Calculations on KFeSe$_{2}$ in C2/c (+1.5% (001) biaxial strain) with DFT-r2SCAN yield a net magnetization of 0.00 Bohr magnetons per atom.
Calculations on an ultrathin sheet of FeNiO$_{4}$ with DFT-PBEsol yield a DOS near E$_{F}$ (about ±0.2 eV) of 0.360 states/eV per atom, a DOS spin polarization near E$_{F}$ of -100 % and a largest atomic spin magnetic moment of 1.861 Bohr magnetons.
With DFT-PBE, we obtain for YSc$_{2}$Al$_{2}$P$_{5}$ in R3m a volume per atom of 18.6 Å^3/atom.
Calculations on Hf$_{2}$CoNi$_{3}$Si$_{4}$ in C222 (-2.25% biaxial strain in (100), no Poisson relaxation) with DFT-PBE yield a net magnetization of 0.08 Bohr magnetons per atom.
Calculations on δ′-Ti$_{2}$N in I4$_{1}$/amd with DFT-PBEsol yield a DOS near E$_{F}$ (about ±0.2 eV) of 0.416 states/eV per atom.
With DFT-r2SCAN, we obtain for ZnGeTi2O6 in R3 a hole effective mass (harmonic mean over directions) of 4.388 m_e.
With DFT-PBEsol, we obtain for PtPdNi$_{2}$Ge$_{4}$ in Pm a minimum distance from Pt to its nearest neighbors of 2.490 angstrom and a longest Pt–neighbour distance in the first coordination sphere of 2.934 angstrom.
With DFT-PBEsol, we obtain for LaScFe$_{4}$ in F$\bar{4}$3m (+1% [001] uniaxial strain) a DOS near E$_{F}$ (about ±0.2 eV) of 1.101 states/eV per atom, a DOS spin polarization near E$_{F}$ of -24.00 %, a largest atomic spin magnetic moment of 1.911 Bohr magnetons, a ΔE vs. the undeformed cell of 0.370 meV/atom and a uniaxial normal stress (compression negative) of 0.819 GPa.
Calculations on an ultrathin sheet of HfSe$_{2}$ with HSEsol yield a calculated direct gap E$_{g}$,dir of 2.227 eV.
Calculations on LiF in Fm$\bar{3}$m with HSE06@PBE yield a calculated energy band gap of 11.63 eV. Measurements on LiF (Fm-3m) find a band gap of 14.2 eV (bulk).
With SevenNet-l3i5 (machine-learned potential), we obtain for TiSiC$_{2}$ in P6$_{3}$mc (-1.5% [1$\bar{1}$00] uniaxial strain) a ΔE vs. the undeformed cell of 1.592 meV/atom and a uniaxial normal stress (compression negative) of -2.833 GPa.
Calculations on fct FePt (5 GPa) with DFT (LDA) yield a net magnetization of 1.57 Bohr magnetons per atom. In experiments on FePt (P4/mmm) at ambient pressure, the net moment is 1.7 μB/atom.
With SevenNet-l3i5 (machine-learned potential), we obtain for Sc$_{4}$In$_{3}$N$_{7}$ in C2/m (-1% [010] uniaxial strain) a volume per atom of 12.2 Å^3/atom.
Calculations on R8 Si in R$\bar{3}$ (-0.5% [0001] uniaxial strain) with DFT-r2SCAN (remark: without LO-TO splitting) yield a highest phonon wavenumber at q = 0 (without LO–TO splitting) of 480 cm-1. In experiments on unstrained Si (Fd-3m), the highest zone-centre phonon is 521 cm⁻¹ (at room temperature, by Raman spectroscopy).
With DFT-PBEsol, we obtain for Ba$_{2}$F$_{2}$ClI in P4mm (+1% uniaxial deformation along [110], cell otherwise fixed) a static dielectric constant ε$_{0}$ of 9.3.
With DFT-PBEsol, we obtain for SrCaF$_{4}$ in R$\bar{3}$m a volume per atom of 14.6 Å^3/atom.
With DFT-PBE, we obtain for C15b HfNi$_{5}$ (+1.5% [110] uniaxial strain) a ρ$_{calc}$ of 10.47 g/cm^3, a nearest-neighbor distance averaged over all atoms of 2.479 angstrom, a minimum distance from Ni to its nearest neighbors of 2.341 angstrom, a longest Ni–neighbour distance in the first coordination sphere of 2.914 angstrom and an average strain perpendicular to the loading direction of -0.428 %.
Calculations on In2NAs in R3m (-1% uniaxial strain along [0001]) with DFT-PBEsol yield a volume per atom of 21.2 Å^3/atom.
Calculations on MoFe$_{2}$B$_{4}$ in Immm (+0.75% [001] uniaxial strain) with DFT-PBEsol yield a DOS near E$_{F}$ (about ±0.2 eV) of 0.541 states/eV per atom, a DOS spin polarization near E$_{F}$ of -62.90 %, a largest atomic spin magnetic moment of 0.732 Bohr magnetons, a ΔE vs. the undeformed cell of 0.696 meV/atom and a uniaxial normal stress (compression negative) of 3.628 GPa.
Calculations on WMo$_{3}$STe$_{7}$ in Pm (sheared by +4.5% between the [010] and [001] axes) with LAK yield a calculated energy band gap of 0.00 eV.
With DFT-PBEsol, we obtain for TaMo in Cmmm (remark: without LO-TO splitting) a highest phonon wavenumber at q = 0 (without LO–TO splitting) of 225 cm-1.
With DFT-PBEsol, we obtain for SrCa$_{2}$F$_{6}$ in I4/mmm (+1.5% [100] uniaxial strain) a ΔE vs. the undeformed cell of 0.736 meV/atom and a uniaxial normal stress (compression negative) of 1.335 GPa.
With DFT-PBEsol, we obtain for normal spinel Mg$_{2}$TiO$_{4}$ (5 GPa) a calculated energy band gap of 4.61 eV.
With PBEsol0, we obtain for MgSnO2 in P4mm a calculated direct gap E$_{g}$,dir of 3.419 eV.